Q: What does HSEsol give for SrCuGe (P6_3/mmc, #194)?
A: The average volume per atom is 23.0 Å^3/atom.

Q: What does LDA give for Pt3In (I4/mmm, #139) (+1.6% uniaxial deformation along [110])?
A: The average volume per atom is 15.9 Å^3/atom.
When unstrained Pt3In (Pm-3m) is measured, the volume is 15.86 Å³/atom (diffraction).

Q: What does GFN1-xTB (tight binding) give for Ti4AlN3 (P6_3/mmc, #194) ((10-10) in-plane biaxial strain of +3%)?
A: The average volume per atom is 10.6 Å^3/atom.
Experimentally, unstrained Ti4AlN3 (P63/mmc) has a volume of 11.33 Å³/atom (diffraction).

Task: estimate the PBEsol result for PbGeAs2 (I-42d, #122).
Answer: average volume per atom 25.4 Å^3/atom

Q: What does PBEsol give for CoAlPb (Pnma, #62)?
A: The average volume per atom is 17.3 Å^3/atom.

Q: What does PET-OMat-S+D3(BJ) (machine-learned potential) give for C7H3F2N (P2_1/m, #11) (at 1.5 GPa)?
A: The average volume per atom is 10.6 Å^3/atom.
Experiment gives C7H3F2N (P21/m) at ambient pressure a volume of 11.80 Å³/atom (172 K, diffraction).

Q: What does r²SCAN give for BaCaZn2Sn2 (Imm2) (at 1 GPa)?
A: The average volume per atom is 28.0 Å^3/atom.

Task: estimate the PET-OMat-S+D3(BJ) (machine-learned potential) result for C7H5NO5 (P-1) (+0.8% biaxial strain in the (100) plane).
Answer: average volume per atom 9.9 Å^3/atom
As measured, unstrained C7H5NO5 (P-1) has a volume of 9.91 Å³/atom (120 K, diffraction).